Relaxed structures from a DFT study of Ni on Ge's site in GeSe (Pnma)

They can include metastable forms and reference structures, such as a clean host or a free molecule. Learned potentials proposed many of the starting structures, and made any amorphous part.

A periodic cell (Ge23NiSe24, charge -2), relaxed in DD-RSH-CAM:
48
Lattice="0 -3.7969 -9.0978 0 -11.3908 0 -10.9665 0 -4.5489" pbc="T T T"
Ge -9.656 -10.506 -13.002
Ge -9.651 -6.566 -13.031
Se -9.202 -12.339 -11.4
Se -9.244 -8.522 -11.407
Se -9.238 -4.721 -11.418
Ge -6.758 -12.238 -10.906
Ge -6.733 -8.506 -10.868
Ge -6.793 -4.762 -10.929
Ni -10.53 -2.808 -10.473
Se -6.981 -6.623 -9.175
Se -6.94 -2.838 -9.23
Se -3.805 -12.364 -9.089
Se -7.015 -10.375 -9.143
Se -3.807 -4.891 -9.108
Se -3.696 -8.643 -9.013
Ge -9.494 -10.466 -8.673
Ge -9.476 -6.641 -8.738
Ge -9.355 -2.795 -8.531
Ge -4.472 -2.945 -7.579
Ge -4.017 -10.551 -7.325
Ge -4.019 -6.747 -7.336
Se -9.085 -12.329 -6.953
Se -9.252 -8.526 -6.982
Se -9.19 -4.736 -6.98
Se -1.532 -10.545 -6.774
Se -1.522 -6.688 -6.79
Se -1.754 -2.911 -6.809
Ge -6.773 -8.562 -6.288
Ge -6.755 -4.713 -6.188
Ge -6.527 -12.244 -6.147
Ge -1.109 -12.506 -5.066
Ge -1.249 -8.617 -5.11
Ge -1.127 -4.694 -5.087
Se -7.233 -10.416 -4.682
Se -3.865 -12.44 -4.595
Se -3.748 -8.589 -4.59
Se -7.18 -6.636 -4.587
Se -7.137 -2.814 -4.552
Se -3.75 -4.826 -4.533
Ge -4.332 -10.538 -3.003
Ge -4.081 -6.715 -2.863
Ge -4.19 -2.934 -2.907
Se -1.789 -10.502 -2.279
Se -1.672 -2.878 -2.255
Se -1.604 -6.721 -2.206
Ge -1.315 -8.667 -0.563
Ge -1.24 -4.773 -0.572
Ge -1.338 -0.947 -0.589

A periodic cell (Ge23NiSe24, charge -2), relaxed in DD-RSH-CAM with forces of up to 0.13 eV/Å left:
48
Lattice="0 -3.7969 -9.0978 0 -11.3908 0 -10.9665 0 -4.5489" pbc="T T T"
Ge -9.607 -10.479 -13.07
Se -9.237 -8.523 -11.451
Se -9.188 -4.826 -11.409
Se -9.16 -12.184 -11.332
Ge -6.709 -12.232 -10.867
Ge -6.702 -8.477 -10.895
Ge -6.742 -4.779 -10.935
Ni -10.367 -2.824 -10.709
Se -3.778 -12.38 -9.151
Se -6.966 -6.625 -9.156
Se -6.92 -2.831 -9.207
Se -6.973 -10.341 -9.13
Se -3.704 -8.635 -9.089
Se -3.79 -4.89 -9.122
Ge -9.46 -10.415 -8.673
Ge -9.474 -6.632 -8.727
Ge -9.333 -2.784 -8.521
Ge -4.42 -2.928 -7.586
Ge -4.127 -10.522 -7.409
Ge -4.154 -6.78 -7.37
Se -9.212 -8.5 -6.958
Se -9.181 -4.716 -6.967
Se -9.1 -12.295 -6.933
Se -1.652 -10.552 -6.772
Se -1.63 -6.728 -6.784
Se -1.815 -2.939 -6.723
Ge -6.727 -8.568 -6.263
Ge -6.718 -4.706 -6.253
Ge -6.615 -12.233 -6.199
Ge -1.399 -12.432 -5.055
Ge -1.276 -8.624 -5.093
Ge -1.356 -4.862 -5.061
Se -7.193 -10.41 -4.642
Se -3.777 -8.599 -4.563
Se -7.139 -6.613 -4.598
Se -7.104 -2.811 -4.579
Se -3.889 -12.441 -4.529
Se -3.821 -4.852 -4.479
Ge -9.605 -2.821 -3.999
Ge -4.294 -10.493 -2.917
Ge -4.093 -6.759 -2.774
Ge -4.125 -2.94 -2.78
Se -1.744 -10.52 -2.274
Se -1.578 -6.718 -2.26
Se -1.585 -2.902 -2.231
Ge -1.276 -8.633 -0.605
Ge -1.199 -4.795 -0.568
Ge -1.317 -0.97 -0.558

A periodic cell (Ge23NiSe24, charge -3, net moment 1 μB), relaxed in DD-RSH-CAM:
48
Lattice="0 -3.7969 -9.0978 0 -11.3908 0 -10.9665 0 -4.5489" pbc="T T T"
Ge -9.858 -10.391 -12.999
Ge -9.816 -6.646 -13.007
Ni -10.449 -14.257 -12.597
Se -9.46 -12.248 -11.34
Se -9.26 -8.503 -11.321
Se -9.409 -4.799 -11.336
Ge -6.973 -12.29 -11.016
Ge -6.926 -4.643 -11.033
Ge -6.737 -8.483 -10.848
Se -7.129 -2.792 -9.289
Se -7.049 -10.422 -9.209
Se -7.022 -6.543 -9.21
Se -3.314 -12.469 -9.069
Se -3.713 -8.597 -9.095
Se -3.295 -4.701 -9.012
Ge -9.547 -10.387 -8.792
Ge -9.52 -6.588 -8.839
Ge -9.592 -2.797 -8.741
Ge -3.962 -10.592 -7.483
Ge -3.948 -6.61 -7.437
Ge -3.971 -2.878 -7.403
Se -9.318 -12.295 -7.073
Se -9.309 -8.491 -7.066
Se -9.353 -4.704 -7.049
Se -1.593 -10.47 -6.657
Se -1.61 -6.695 -6.616
Se -1.628 -2.917 -6.467
Ge -6.941 -4.694 -6.273
Ge -6.947 -12.155 -6.16
Ge -6.955 -8.596 -6.189
Ge -1.36 -12.369 -4.905
Ge -1.437 -8.564 -4.928
Se -4.044 -4.836 -4.668
Se -7.787 -10.395 -4.596
Se -7.37 -6.606 -4.624
Ge -1.509 -4.831 -4.579
Se -7.337 -2.78 -4.609
Se -3.872 -12.334 -4.505
Se -3.943 -8.665 -4.498
Ge -4.261 -6.705 -2.894
Ge -4.212 -2.945 -2.926
Ge -4.031 -10.518 -2.688
Se -1.765 -2.94 -2.467
Se -1.494 -10.447 -2.407
Se -1.807 -6.7 -2.42
Ge -1.333 -4.806 -0.829
Ge -0.736 -8.944 -0.486
Ge -0.717 -0.589 -0.517

A periodic cell (Ge23NiSe24, charge -4), relaxed in DD-RSH-CAM with forces of up to 0.11 eV/Å left:
48
Lattice="0 -3.7969 -9.0978 0 -11.3908 0 -10.9665 0 -4.5489" pbc="T T T"
Ni -9.776 -14.271 -13.046
Ge -9.943 -10.415 -12.971
Ge -9.83 -6.651 -12.993
Se -9.415 -12.337 -11.414
Se -9.38 -4.729 -11.423
Se -9.334 -8.504 -11.251
Ge -6.941 -12.283 -10.978
Ge -6.912 -4.693 -10.935
Ge -6.807 -8.474 -10.832
Se -7.096 -10.426 -9.196
Se -7.208 -2.796 -9.249
Se -3.824 -8.589 -9.09
Se -7.106 -6.564 -9.149
Se -3.388 -12.446 -9.045
Se -3.513 -4.752 -8.992
Ge -9.62 -10.422 -8.875
Ge -9.62 -6.589 -8.814
Ge -9.69 -2.837 -8.742
Ge -4.091 -10.625 -7.515
Ge -4.119 -6.593 -7.43
Ge -4.16 -2.886 -7.446
Se -9.295 -12.299 -7.087
Se -9.273 -8.544 -7.117
Se -9.384 -4.708 -7.023
Se -1.715 -10.448 -6.623
Se -1.732 -6.693 -6.622
Se -1.794 -2.893 -6.519
Ge -6.856 -8.531 -6.258
Ge -6.94 -4.701 -6.292
Ge -6.834 -12.206 -6.229
Ge -1.467 -12.392 -4.921
Ge -1.485 -8.541 -4.919
Se -7.482 -10.386 -4.664
Se -7.444 -6.615 -4.657
Ge -1.589 -4.759 -4.697
Se -4.101 -4.834 -4.584
Se -7.343 -2.782 -4.647
Se -3.94 -12.292 -4.403
Se -3.957 -8.654 -4.375
Ge -4.239 -2.918 -2.857
Ge -4.222 -6.705 -2.766
Ge -3.971 -10.495 -2.523
Se -1.405 -10.459 -2.368
Se -1.804 -2.91 -2.417
Se -1.795 -6.67 -2.324
Ge -1.415 -4.759 -0.769
Ge -0.167 -0.48 -0.594
Ge -0.199 -9.073 -0.531

A periodic cell (Ge23NiSe24, charge -4), relaxed in DD-RSH-CAM:
48
Lattice="0 -3.7969 -9.0978 0 -11.3908 0 -10.9665 0 -4.5489" pbc="T T T"
Ge -9.793 -10.349 -12.996
Ge -9.86 -6.636 -12.995
Ni -9.98 -14.189 -12.778
Se -9.366 -12.219 -11.35
Se -9.276 -8.49 -11.291
Se -9.375 -4.779 -11.297
Ge -6.896 -12.298 -10.85
Ge -6.72 -8.475 -10.763
Ge -6.878 -4.709 -10.838
Se -3.451 -12.473 -9.153
Se -7.095 -10.402 -9.11
Se -3.83 -8.607 -9.141
Se -7.113 -6.58 -9.064
Se -7.228 -2.793 -9.141
Se -3.563 -4.802 -9.02
Ge -9.641 -10.354 -8.831
Ge -9.659 -6.551 -8.802
Ge -9.74 -2.867 -8.666
Ge -4.091 -10.64 -7.571
Ge -4.099 -2.897 -7.493
Ge -4.139 -6.636 -7.429
Se -9.349 -12.246 -7.014
Se -9.338 -8.519 -7.026
Se -9.379 -4.707 -6.962
Se -1.697 -10.485 -6.743
Se -1.707 -6.711 -6.673
Se -1.67 -2.925 -6.631
Ge -6.893 -4.686 -6.304
Ge -6.877 -8.564 -6.155
Ge -6.889 -12.205 -6.136
Ge -1.413 -12.391 -5.035
Ge -1.485 -8.584 -5.006
Ge -1.51 -4.821 -4.746
Se -7.312 -6.578 -4.606
Se -4.059 -4.803 -4.638
Se -7.346 -2.778 -4.586
Se -3.899 -12.346 -4.487
Se -7.533 -10.39 -4.535
Se -3.994 -8.668 -4.481
Ge -4.254 -6.689 -2.852
Ge -4.186 -2.933 -2.874
Ge -4.029 -10.492 -2.653
Se -1.444 -10.5 -2.399
Se -1.808 -6.699 -2.427
Se -1.734 -2.929 -2.443
Ge -1.379 -4.795 -0.826
Ge -0.41 -8.921 -0.687
Ge -0.232 -0.521 -0.663

A periodic cell (Ge23NiSe24), relaxed in DD-RSH-CAM:
48
Lattice="0 -3.7969 -9.0978 0 -11.3908 0 -10.9665 0 -4.5489" pbc="T T T"
Ni -9.887 -14.215 -12.419
Se -9.28 -8.526 -11.461
Se -9.38 -12.109 -11.381
Se -9.393 -4.919 -11.341
Ge -6.907 -12.238 -10.875
Ge -6.889 -4.704 -10.895
Ge -6.782 -8.49 -10.82
Ge -1.353 -8.589 -9.639
Se -7.228 -2.788 -9.237
Se -3.794 -12.42 -9.06
Se -7.157 -10.369 -9.133
Se -3.821 -8.601 -9.06
Se -7.077 -6.606 -9.122
Se -3.695 -4.804 -9.074
Ge -9.647 -10.378 -8.598
Ge -9.559 -6.64 -8.641
Ge -9.668 -2.832 -8.621
Ge -4.173 -10.516 -7.366
Ge -4.151 -6.696 -7.398
Ge -3.928 -2.934 -7.386
Se -9.37 -12.323 -6.957
Se -9.29 -4.722 -6.96
Se -9.367 -8.497 -6.869
Se -1.666 -10.432 -6.81
Se -1.666 -6.708 -6.799
Se -1.343 -2.861 -6.847
Ge -6.829 -4.672 -6.336
Ge -6.991 -12.168 -6.137
Ge -6.962 -8.622 -6.129
Ge -1.16 -12.289 -5.149
Ge -1.354 -8.57 -5.085
Ge -1.161 -4.83 -5.142
Se -3.676 -12.422 -4.619
Se -3.844 -8.614 -4.555
Se -7.16 -6.566 -4.633
Se -3.682 -4.771 -4.605
Se -7.229 -2.804 -4.631
Se -7.702 -10.424 -4.438
Ge -9.639 -6.572 -4.071
Ge -9.69 -2.874 -4.024
Ge -4.119 -10.559 -2.897
Ge -4.207 -6.666 -2.942
Ge -4.096 -2.904 -2.93
Se -1.669 -10.467 -2.276
Se -1.635 -2.902 -2.254
Se -1.744 -6.674 -2.239
Ge -1.354 -8.551 -0.587
Ge -1.239 -0.993 -0.623

A periodic cell (Ge23NiSe24, net moment 2 μB), relaxed in DD-RSH-CAM:
48
Lattice="0 -3.7969 -9.0978 0 -11.3908 0 -10.9665 0 -4.5489" pbc="T T T"
Ge -9.674 -6.634 -13.08
Ni -9.994 -14.21 -12.635
Se -9.268 -8.512 -11.429
Se -9.384 -12.191 -11.341
Se -9.372 -4.828 -11.33
Ge -6.895 -12.271 -10.859
Ge -6.87 -4.676 -10.882
Ge -6.771 -8.483 -10.811
Ge -1.331 -8.587 -9.608
Se -7.178 -2.795 -9.193
Se -3.773 -12.413 -9.06
Se -7.141 -10.383 -9.137
Se -3.809 -8.601 -9.052
Se -7.08 -6.583 -9.137
Se -3.698 -4.814 -9.086
Ge -9.63 -10.384 -8.624
Ge -9.571 -6.613 -8.65
Ge -9.637 -2.842 -8.624
Ge -4.159 -10.516 -7.367
Ge -4.141 -6.699 -7.39
Ge -4.025 -2.942 -7.394
Se -9.341 -12.323 -6.98
Se -9.347 -8.483 -6.916
Se -9.296 -4.727 -6.937
Se -1.656 -10.454 -6.795
Se -1.647 -6.701 -6.802
Se -1.487 -2.872 -6.819
Ge -6.842 -4.674 -6.284
Ge -6.934 -12.204 -6.209
Ge -6.929 -8.566 -6.207
Ge -1.206 -12.321 -5.129
Ge -1.333 -8.57 -5.089
Ge -1.185 -4.823 -5.135
Se -3.728 -12.424 -4.6
Se -7.655 -10.409 -4.599
Se -3.831 -8.61 -4.565
Se -7.181 -6.583 -4.603
Se -3.692 -4.791 -4.551
Se -7.22 -2.783 -4.605
Ge -9.642 -6.598 -4.001
Ge -4.161 -10.545 -2.909
Ge -4.191 -6.7 -2.905
Ge -4.1 -2.904 -2.892
Se -1.695 -10.468 -2.301
Se -1.706 -6.683 -2.21
Se -1.615 -2.892 -2.219
Ge -1.34 -8.587 -0.595
Ge -1.256 -0.955 -0.625

A periodic cell (Ge23NiSe24, net moment 2 μB), relaxed in r2SCAN+rVV10 with forces of up to 0.15 eV/Å left:
48
Lattice="0 -3.7969 -9.0978 0 -11.3908 0 -10.9665 0 -4.5489" pbc="T T T"
Ni -9.325 -14.232 -12.946
Se -9.31 -12.364 -11.508
Se -9.272 -8.538 -11.475
Se -9.365 -4.707 -11.494
Ge -6.861 -12.296 -10.84
Ge -6.803 -8.508 -10.833
Ge -6.876 -4.718 -10.846
Ge -1.33 -12.396 -9.608
Ge -1.315 -8.574 -9.586
Ge -1.328 -4.767 -9.606
Se -7.116 -6.609 -9.153
Se -7.198 -2.817 -9.167
Se -7.161 -10.402 -9.139
Se -3.799 -4.814 -9.055
Se -3.8 -12.41 -9.035
Se -3.798 -8.607 -9.048
Ge -9.628 -10.446 -8.581
Ge -9.596 -6.647 -8.588
Ge -9.653 -2.823 -8.554
Ge -4.146 -10.512 -7.368
Ge -4.162 -6.723 -7.375
Ge -4.141 -2.927 -7.357
Se -9.267 -12.302 -6.87
Se -9.315 -8.568 -6.869
Se -9.285 -4.747 -6.914
Se -1.663 -2.881 -6.76
Se -1.676 -10.479 -6.742
Se -1.685 -6.689 -6.749
Ge -6.785 -12.319 -6.308
Ge -6.805 -8.507 -6.3
Ge -6.812 -4.706 -6.285
Ge -1.322 -12.38 -5.076
Ge -1.329 -8.578 -5.064
Ge -1.303 -4.776 -5.09
Se -7.136 -10.421 -4.678
Se -7.132 -6.619 -4.612
Se -7.168 -2.812 -4.613
Se -3.799 -12.416 -4.504
Se -3.799 -8.596 -4.492
Se -3.77 -4.817 -4.477
Ge -9.604 -6.656 -4.047
Ge -9.645 -2.832 -4.035
Ge -4.171 -10.517 -2.83
Ge -4.13 -6.72 -2.799
Ge -4.123 -2.924 -2.812
Se -1.692 -10.489 -2.21
Se -1.655 -6.69 -2.167
Se -1.647 -2.88 -2.174

A periodic cell (Ge23NiSe24, charge -1, net moment 1 μB), relaxed in r2SCAN+rVV10:
48
Lattice="0 -3.7969 -9.0978 0 -11.3908 0 -10.9665 0 -4.5489" pbc="T T T"
Ni -9.163 -14.253 -12.564
Se -9.321 -12.242 -11.469
Se -9.264 -8.541 -11.462
Se -9.381 -4.843 -11.447
Ge -6.885 -12.281 -10.859
Ge -6.911 -4.736 -10.882
Ge -6.791 -8.504 -10.822
Ge -1.315 -12.389 -9.619
Ge -1.318 -8.578 -9.612
Ge -1.304 -4.771 -9.623
Se -7.177 -2.826 -9.2
Se -7.127 -10.395 -9.129
Se -7.083 -6.617 -9.139
Se -3.787 -4.812 -9.051
Se -3.8 -12.406 -9.039
Se -3.806 -8.608 -9.044
Ge -9.604 -10.426 -8.596
Ge -9.571 -6.654 -8.617
Ge -9.625 -2.831 -8.604
Ge -4.168 -10.521 -7.366
Ge -4.172 -6.718 -7.377
Ge -4.136 -2.927 -7.365
Se -9.293 -12.326 -6.918
Se -9.322 -8.535 -6.889
Se -9.294 -4.745 -6.937
Se -1.647 -2.888 -6.769
Se -1.68 -10.475 -6.748
Se -1.682 -6.695 -6.749
Ge -6.823 -12.28 -6.3
Ge -6.832 -8.529 -6.309
Ge -6.828 -4.697 -6.304
Ge -1.315 -12.38 -5.089
Ge -1.34 -8.581 -5.059
Ge -1.293 -4.783 -5.093
Se -7.192 -10.408 -4.669
Se -7.132 -6.611 -4.639
Se -7.174 -2.805 -4.631
Se -3.805 -12.416 -4.519
Se -3.817 -8.602 -4.495
Se -3.779 -4.809 -4.491
Ge -9.596 -6.635 -4.043
Ge -9.644 -2.861 -4.03
Ge -4.201 -10.525 -2.835
Ge -4.151 -6.712 -2.816
Ge -4.133 -2.921 -2.823
Se -1.7 -10.485 -2.212
Se -1.671 -6.689 -2.189
Se -1.652 -2.885 -2.199

A periodic cell (Ge23NiSe24, charge -2), relaxed in r2SCAN+rVV10 with forces of up to 0.18 eV/Å left:
48
Lattice="0 -3.7969 -9.0978 0 -11.3908 0 -10.9665 0 -4.5489" pbc="T T T"
Ge -9.657 -10.525 -13.016
Ge -9.653 -6.55 -13.041
Se -9.207 -12.385 -11.424
Se -9.23 -8.524 -11.432
Se -9.248 -4.675 -11.448
Ge -6.763 -12.251 -10.909
Ge -6.728 -8.509 -10.866
Ge -6.807 -4.74 -10.927
Ni -10.524 -2.81 -10.448
Se -6.985 -6.622 -9.178
Se -6.941 -2.828 -9.22
Se -3.787 -12.382 -9.089
Se -7.017 -10.384 -9.143
Se -3.793 -4.887 -9.113
Se -3.694 -8.622 -9.016
Ge -9.493 -10.48 -8.679
Ge -9.472 -6.636 -8.739
Ge -9.353 -2.809 -8.534
Ge -4.47 -2.952 -7.582
Ge -4.017 -10.549 -7.34
Ge -4.024 -6.732 -7.331
Se -9.244 -8.537 -6.987
Se -9.206 -4.743 -6.966
Se -9.107 -12.338 -6.95
Se -1.545 -10.541 -6.756
Se -1.53 -6.685 -6.779
Se -1.758 -2.905 -6.812
Ge -6.775 -8.569 -6.286
Ge -6.541 -12.238 -6.153
Ge -6.761 -4.706 -6.194
Ge -1.107 -12.504 -5.069
Ge -1.24 -8.607 -5.104
Ge -1.125 -4.689 -5.094
Se -7.271 -10.416 -4.674
Se -3.845 -12.439 -4.604
Se -3.739 -8.6 -4.589
Se -7.187 -6.639 -4.596
Se -7.145 -2.805 -4.556
Se -3.749 -4.825 -4.518
Ge -4.321 -10.544 -2.992
Ge -4.083 -6.726 -2.859
Ge -4.185 -2.925 -2.904
Se -1.776 -10.502 -2.265
Se -1.599 -6.703 -2.213
Se -1.667 -2.896 -2.235
Ge -1.306 -8.656 -0.562
Ge -1.231 -4.778 -0.552
Ge -1.327 -0.947 -0.579
